Formula; Space group; Case; Functional; Remark; Result; lab value
fluorite CaF2; -; H in an interstitial position neighboring a La atom occupying a Ca lattice site (H(i)–La(Ca)), charge 0, C4v symmetry, local vibrational mode: the highest of 2, mainly a stretch of La-H; r2SCAN meta-GGA; -; "KE(defect H)/KE(mode) 0.97; displacement angle θ relative to ⟨100⟩ (defect H) 2 °"; -
RuSi; Pm-3m; Re on Si's site; optB86b-vdW on r²SCAN geometries; "not checked against measurements; may not be converged with the cell's size"; dissolution energy of Re with elemental bulk Re and Si as reference states 3.56 eV; -
diamond cubic Si; Fd-3m; B on Si's site next to Ga on Si's site, net spin 1 μB at charge -1 and 0 μB at charge -2; HISS + one-dimensional multiphonon theory with HSE06 coupling; "the pair isn't bound at some charges; from an extrapolated curve; other routes probably dominate; such values missed their lab check badly, and real capture can be far faster"; direct NMP hole capture cross section, 300 K, charge state -2 1.2e-15 cm²; -
2H-WSe2; P6_3/mmc, no. 194; Se vacancy defect neighboring an O atom occupying a Se lattice site (Vac(Se)–O(Se)), 2H, measured lattice constants, charge state -1, point group Cs, pseudo-C3v; HSE06 hybrid DFT; -; mean separation of the defect's oxygen atom from 3 neighbouring tungsten atoms 2.041 Å; -
quartz (SiO2); P3_221, no. 154; Sn atom occupying a Si lattice site neighboring a S atom occupying an O lattice site (Sn(Si)–S(O)), charge +3, spin 1/2, about C1 symmetry, nucleus: O with 1 S at 1.55 Å and 1 Si at 1.75 Å, 1.55 Å from the atom with the most spin; HSE06 hybrid DFT; -; p contribution to the site's PAW-sphere spin magnetisation 0.114 electrons; -
C14 Os2Y; -; -; RPBE; "not checked against measurements; the phonons aren't converged; the lattice has imaginary phonons at 295 K in one or more functionals"; "λ_e-ph 1.37; λ_tr along the a axis 1.37; transport electron-phonon coupling strength λ_tr for current along c 1.27; logarithmically averaged phonon energy ħω_log 9.81 meV"; electron–phonon coupling constant 0.63 (hexagonal Laves C14, MgZn2-type, by McMillan's formula, heat capacity with McMillan inversion)
argutite (GeO2); -; Li atom occupying a Ge lattice site (Li(Ge)); DD-RSH-CAM; -; "shortest Li–O bond length, q = +1 1.94 Å; Li displacement from the ideal lattice site, charge state +1 0.04 Å; shortest Li–O bond length, q = 0 1.91 Å; Li displacement from the ideal lattice site, charge state 0 0.08 Å; shortest Li–O bond length, q = -1 1.99 Å; Li displacement from the ideal lattice site, charge state -1 0.00 Å"; -
zircon-type HfSiO4; -; Si antisite on the Hf site neighboring a F atom occupying an O lattice site (Si(Hf)–F(O)), q = +2, S = 1/2, approximately C1 symmetry; r²SCAN on HSE06 geometries; -; "integrated spin density summed over all F sites 0.00 electrons; integrated spin density summed over all Hf sites -0.01 electrons; integrated spin density summed over all O sites 1.04 electrons; integrated spin density summed over all Si sites -0.02 electrons"; -
amorphous In-Ga-Zn oxide (In:Ga:Zn = 1:3:2); -; O atom (bonded to 1 In and 2 Ga at 1.82 to 2.15 Å), defect-free, quenched sample 6; HSE06 on r²SCAN geometries; "such values missed their lab check; a learned potential made the glass"; C_Q (e²qQ/h) of ¹⁷O 4.46 MHz; -
gaseous Sn(O2CH); -; name: (formato)tin; binary-encounter-Bethe (BEB) theory on G0W0 levels//ωB97X-D3(BJ); not checked against measurements; "Maxwellian electron-impact ionization rate coefficient at T_e = 2 eV 9.1e-16 m³/s; Maxwellian electron-impact ionization rate coefficient at T_e = 3 eV 4.4e-15 m³/s; Maxwellian electron-impact ionization rate coefficient at T_e = 5 eV 1.9e-14 m³/s; Maxwellian electron-impact ionization rate coefficient at T_e = 10 eV 7.8e-14 m³/s"; -
monoclinic ZrO2; P2_1/c, no. 14; native O interstitial neighboring a Ta atom occupying a Zr lattice site (O(i)–Ta(Zr)), charge 0, spin 1/2, about C1 symmetry, nucleus: O with 1 O at 2.03 Å and 3 Zr at 2.10 to 2.21 Å, 2.03 Å from the atom with the most spin; HSE06 hybrid DFT; this charge is never the stable one; "isotropic ¹⁷O hyperfine constant A_iso -52.1 MHz; ¹⁷O anisotropic hfi parameter (A∥ − a)/2 -67.4 MHz; nuclear quadrupole coupling constant of ¹⁷O -4.28 MHz; EFG asymmetry parameter η 0.33; local spin population from Voronoi analysis 0.401 electrons; site-projected net spin of s character (PAW sphere) 0.009 electrons"; -
short-circuited Pt(111)/wurtzite AlN(0001)/Pt(111) capacitor; -; 8 cation planes thick, fcc Pt strained to fit the film, abrupt single-domain model, with 1/3 H added for each outermost cation at its top interface; TASK on r²SCAN+rVV10 geometries; "not checked against measurements; an electrode reconstructed"; Φ_Bn(P↑) − Φ_Bn(P↓), averaged over both interfaces 0.03 eV; -
Hf; P6_3/mmc, no. 194; vacancy-mediated migration of Ag, replacing hafnium, with a hafnium-site vacancy as its partner; RPBE on r²SCAN geometries; the same calculation in r2SCAN missed its lab check on differences between solutes; "Q with thermal equilibrium vacancies 3.04 eV; extrinsic diffusion activation energy (fixed vacancy concentration) 0.80 eV"; -
monoclinic Ga2O3; -; O vacancy defect neighboring a Ti atom occupying a Ga lattice site (Vac(O)–Ti(Ga)), with the Ga site 6-coordinated by O (⟨d⟩ = 2.00 Å) and the O site 4-coordinated by Ga (⟨d⟩ = 2.01 Å), net spin moment 0 μ_B at q = +3, 1 μ_B at q = +2; r2SCAN meta-GGA; "one charge is never the lowest (negative U); the pair isn't bound at some charges; the host also self-traps holes; such energies were too low in their lab check"; vertical emission energy for radiative capture of a hole by the defect in charge state +2 1.35 eV; -
*Al(CH3)3 + *NiCl2 → *Al(CH3)3Cl + *NiCl on Al-terminated NiAl(100); -; -; RPBE//rev-vdW-DF2; "this method puts whole depositions too far uphill; a bond is so stretched that an adsorbate may be little more than its pieces"; reaction energy for separately adsorbed reactants and products 0.13 eV; -
one In atom on a free-standing pristine WSe2 monolayer with the trigonal prismatic 1H structure; -; -; rev-vdW-DF2 on r²SCAN+rVV10 geometries; not checked against measurements; trans-sheet penetration energy barrier measured from the deepest adsorption or binding site 5.73 eV; -
tetragonal rutile SnO2; -; Ca atom occupying a Sn lattice site (Ca(Sn)), net magnetization 1 μB (q = -1), 0 μB (q = -2); HISS; such values missed their lab check; "vertical PL energy, conduction band electron captured by the defect at q = -1 0.80 eV; optical ionization energy (vertical) for electron detrapping from charge -2 3.57 eV; vertical emission energy for radiative capture of a hole by the defect in charge state -2 0.48 eV; vertical hole photoionization energy of the defect in charge state -1 3.25 eV"; -
subsurface interstitial O in stepped Ir(211); -; O areal density 1.4 nm⁻², energetically preferred site between 2.15 and 4.3 Å deep; rev-vdW-DF2; -; "O height above the topmost atoms of the clean surface -2.98 Å; nearest-neighbor O–Ir distance 1.95 Å; q_Bader(O) -0.85 e"; -
gas-phase dissociation CrCp(CO)(NO) → CrCp(CO) + NO; -; -; ωB97M-V//ωB97X-D3(BJ); "not checked against measurements; spin-contaminated"; bond dissociation energy D_0 1.76 eV; -
fluorinated monoclinic HfO2(-111), with 18.3 F per nm², after 4.6 exchanges per nm² of O for 2 F; -; one impact of a neutral 25 eV Ar atom, incident along the normal, aimed at a point 0.1 Å from the highest Hf atom, on a line that passes 1.35 Å from F 1.2 Å above the top and 1.67 Å from F 1.0 Å above the top, slab at 0 K, depths below the host's highest atom, negative above it; r²SCAN molecular dynamics; "the total energy wasn't well conserved; one trajectory, not a mean"; "slab kinetic energy at 1.2 fs 0.00 eV; slab kinetic energy at 7.1 fs 0.00 eV; slab kinetic energy at 13 fs 0.01 eV; slab kinetic energy at 19 fs 0.44 eV; slab kinetic energy at 26.8 fs 4.85 eV; slab kinetic energy at 31.4 fs 8.43 eV"; -
amorphous mixed oxide of indium, gallium and zinc in the atomic proportions 1:4:1; -; "O atom (neighbours Ga at 1.82 Å (which has 4 O), Ga at 1.87 Å (4 O), Ga at 2.19 Å (5 O); 2.62 Å from the defect) at an O vacancy (charge +2; the missing O was bonded to 2 Ga and 1 Zn; nearest metals Ga at 1.6 Å, Ga at 2.4 Å, Zn at 2.7 Å, Ga at 3.0 Å and Ga at 3.5 Å)"; r2SCAN meta-GGA; "not checked against measurements; a learned potential made the glass; includes a lasting rearrangement of the glass; without the cell's charged background, about 0.2 eV higher per unit of positive charge; with the core hole its sign may differ"; "initial-state O 1s core-level shift (CLS) from the mean O binding energy in the defect-free film 0.57 eV; initial-state ΔBE(O 1s) vs. the same atom without the defect 0.89 eV"; -
Ti3SiC2; P6_3/mmc, no. 194; Re in an interstitial position (Re(i)); PBEsol on r²SCAN geometries; not checked against measurements; heat of solution of Re from bulk rhenium 1.93 eV; -
SrTiO3 glass; -; reaction Sr-O + HCl → Sr-Cl + H-O of one molecule with one Sr-O bond, at a representative 2.5 Å Sr–O bond, with the attacked Sr coordinated by 8 O, and the leaving O by 1 Ti and 3 Sr at 94°, 106° and 114° to that bond; r²SCAN+rVV10; "this method missed its lab check on reaction energies; a learned potential made the glass; other bonds change too; the search is unsure in glasses with a metal; the molecule falls apart with no barrier; the attacked bond doesn't fully break"; "Gibbs free energy of reaction at 25 °C with each gas at 1 bar 0.14 eV; Gibbs free energy of reaction at 400 °C with each gas at 1 bar 0.73 eV; Gibbs free energy of reaction at 900 °C with each gas at 1 bar 1.50 eV"; -
InAs; F-43m, no. 216; fully relaxed (001)[110] shear deformation; GGA-PBEsol; not checked against measurements; engineering shear strain γ at the ideal shear strength 28 %; -